1. tetragonal HgZn₆Te₇ [I4̄m2, no. 119]: Stillinger-Weber (force field) minimum optical phonon frequency ω_min at the Γ point (imaginary modes negative) 27.51 cm-1
2. orthorhombic Ir₃Fe₃Cu₂ [Cmmm, no. 65]: hybrid DFT (HSE06) total magnetic moment per atom 1.57 μB per atom
3. monoclinic ordered Zn₀.₅Hg₀.₅Se [P2₁/m, no. 11]: DFT (LDA) conduction-band effective mass 0.08 m₀
4. tetragonal Ir₂Mo₂Si₃Ge [P4mm, no. 99]: r2SCAN+rVV10 N(E) within ~0.2 eV of E_F 0.651 states/eV per atom
5. trigonal Ga₂Al₂PAs₃ [P3m1, no. 156], uniaxial strain ε = +1% along [0001]: DFT (PBEsol) (remark: doubtful) conduction-band effective mass 0.08 m₀
6. hexagonal NiRu₇ [P6̄m2, no. 187], (101̄0) biaxial strain, ε = -1.5%: mTASK 589 nm reflectivity 67.68 %, refractive index at a wavelength of 589 nm 4.824, k (589 nm) 5.077, refractive index at a wavelength of 193 nm 0.808, k (193 nm) 2.798
7. rhombohedral Co₃Sn₂S₂ [R3̄m, no. 166], (101̄0) biaxial strain, ε = -1.5%: DFT (PBEsol) lattice parameter c 12.78 angstrom, volumetric mass density 7.714 g/cm3, average nearest-neighbor distance ⟨d_NN⟩ 2.265 angstrom, smallest first-neighbour distance of tin 2.605 angstrom, distance from Sn to its farthest first-shell neighbor 2.777 angstrom, perpendicular strain ε_⊥ along the (101̄0) normal 1.213 %; vs measured: unstrained Co3Sn2S2 (R-3m): a = 5.37, c = 13.193 Å (295 K, powder neutron diffraction); unstrained Co3Sn2S2 (rhombohedral, R-3m): density 7.23 g/cm³ (calculated from lattice parameters)
8. monoclinic C₁₀H₂₄P₂O₄ [C2/m, no. 12], uniaxial strain ε = -1% along [001]: DFT (LDA) calculated min. direct gap 3.247 eV
9. cubic LaNi₇O₁₂ [Im3̄, no. 204], P = 3 GPa: PET-OMat-S (machine-learned potential) cell volume per atom 9.7 Å³/atom
10. tetragonal TaMnAl₂ [P4/mmm, no. 123]: DFT (PBEsol) formation energy from the elements -0.22 eV atom⁻¹
11. monoclinic ordered Hf₀.₂₅Zr₀.₇₅Si₂ [Cm, no. 8], ordered Cm structure: DFT (PBEsol) cell volume per atom 16.2 Å³/atom
12. Zr6In2N [P4/mmm], +0.5% uniaxial strain along [110]: DFT (PBEsol) N(E) within ~0.2 eV of E_F 1.002 states/eV per atom, strain-induced change in total energy 0.136 meV per atom, uniaxial stress (+ tensile, − compressive) 0.524 GPa